Calculated properties

With PBE, we obtain for a (0001) film of technetium (roughly 9 Å in thickness, outermost Tc sites occupied by Re) a density of states within about 0.2 eV of the Fermi level of 0.762 states/eV per atom.
With PBE, we obtain for a neutral Ge vacancy (site 4 of 9) in Ge3Si [P3m1] (36-atom cell) a mean outward shift of the defect site's first shell of neighbours of -0.359 Å and a largest shift of a host atom of 0.433 Å.
Calculations on Cs2SiCl2F4 [I4/mmm] with PBEsol yield a volume of 22.5 Å³/atom.
With PBE+D3(BJ), we obtain for a sheet of hafnium zirconium selenide (Hf2ZrSe6) [C2/m] (2L) a mean distance to the nearest neighbour of 2.670 Å, a height between the outermost atoms of 9.277 Å and a mean spacing of the layers of 6.089 Å.
Calculations on a substitutional Bi dopant (Bi(In)) in indium [Im-3m] (sublattice concentration 1/32) with r2SCAN yield a substitution energy of 0.14 eV.
With HSE06@PBE, we obtain for a neutral native Zr interstitial (Zr(i)) in monoclinic zirconia [P21/c] (24-atom simulation cell) a theoretical widest gap near the Fermi level of 3.635 eV and a theoretical gap between filled and empty levels of 1.622 eV. Measurements on undoped ZrO2 (P21/c) find a band gap of 5.5 eV.
With PET-OMAD-S (machine-learned potential), we obtain for the (110) face of hafnium tantalum carbide (HfTaC2) [P4/mmm] (6.8 Å thin film) a surface energy of 1.79 J/m2.
Calculations on Ge3Si3N8 [Pm] with MACE-MPA-0 (machine-learned potential) yield a volume of 11.6 Å³/atom.
Calculations on a sheet of Ga2SeS [P63mc] (2L) with r2SCAN+D3(BJ) yield a hole mass (harmonic mean over directions) of 3.722 m_e.
Calculations on a substitutional Ti impurity at the vanadium site (Ti(V)) in vanadium molybdenum boride (VMoB4) [Pmmm] (sublattice concentration 1/4) with PBEsol yield a lattice constant a of 3.029 Å, a lattice constant b of 3.111 Å, a lattice constant c of 5.248 Å, a mean distance from the doped site to its 12 nearest neighbours of 2.340 Å and a change in volume per atom of 0.866 %.
Calculations on Au6SbAsS6 [R3] with LAK yield a hole mass (harmonic mean over directions) of 0.695 m_e.
Calculations on P substituting for S in HfSTe [P3m1] (1 in 9) with PBE+D3(BJ) yield a substitution energy of 1.65 eV.
With PBE, we obtain for the (11-20) ZrSiC2 surface [P63mc] (8.3 Å thin film) a theoretical smallest direct gap of 1.019 eV.
Calculations on the (10-10) surface of Sc2GaN3 [P-3m1] (10.9 Å film) with PET-OMAD-S (machine-learned potential) yield a surface energy of 2.81 J/m2.
With r2SCAN, we obtain for a substitutional Bi impurity at the Sn site (Bi(Sn)) (next to 6 S) in Sn3TiS7Se [Cm] (sublattice concentration 1/6) a lattice constant a of 12.55 Å, a lattice constant b of 7.441 Å, a lattice constant c of 7.351 Å, a mean distance from the doped site to its 6 nearest neighbours of 2.719 Å and a change in volume per atom of 1.990 %.
With MACE-MPA-0 (machine-learned potential), we obtain for AlBN2 [Pmc21] a volume of 8.1 Å³/atom.
With MACE-MPA-0 (machine-learned potential), we obtain for intermetallic FeAg3 [Pm-3m] (remark: not the ground state) a shear modulus (Hill average) of 30.75 GPa, a Young's modulus (Hill average) of 83.24 GPa, a highest zone-centre vibration of the computed cell of 168.1 cm⁻¹, an energy of mixing from Ag and Fe in the Fm-3m structure of 324.2 meV/atom, a Poisson's ratio (Hill average) of 0.353 and a longitudinal speed of sound in a polycrystal of 3.798 km/s.
With PBE, we obtain for a neutral Ge vacancy defect (Vac(Ge)) (site 1 of 2) in SnGe2SiO8 [Cmm2] (24-atom simulation cell) (remark: doubtful: the moment doesn't fit the electron count, so bands are partly filled on this k-mesh) a net spin moment of the cell of 2.217 μB and a largest spin moment on one atom of 0.570 μB.
Calculations on a substitutional Se impurity at the Br site (Se(Br)) (5-fold site) in mixed-valence perovskite AuCsBr3 (sublattice concentration 1/18) with PBE yield a net spin moment of the cell of 1 μB and a largest spin moment on one atom of 0.386 μB.
With r2SCAN+D3(BJ), we obtain for dicalcium nitride [R-3m] a density of states within about 0.2 eV of the Fermi level of 0.267 states/eV per atom and a mean Fermi velocity of 5.171 10⁵ m/s.
Calculations on TiZrSeS5 [Pm] with PET-OMAD-S+D3(BJ) (machine-learned potential) yield a bulk modulus of 50 GPa.
With PBE, we obtain for the (11-20) WSi3C4 surface [P3m1] (6.2 Å thin film) an electron affinity of 4.82 eV.
With vdW-DF-cx, we obtain for a sheet of GeBiSbTe4 [R3m] (layer number N = 1) (remark: doubtful) an ionization potential of 5.22 eV.
With r2SCAN, we obtain for neutral antisite Si on the C sublattice (Si(C)) in Si4GeC3 [P-43m] (32-atom simulation cell) a mean outward shift of the defect site's first shell of neighbours of 0.303 Å and a largest shift of a host atom of 0.311 Å.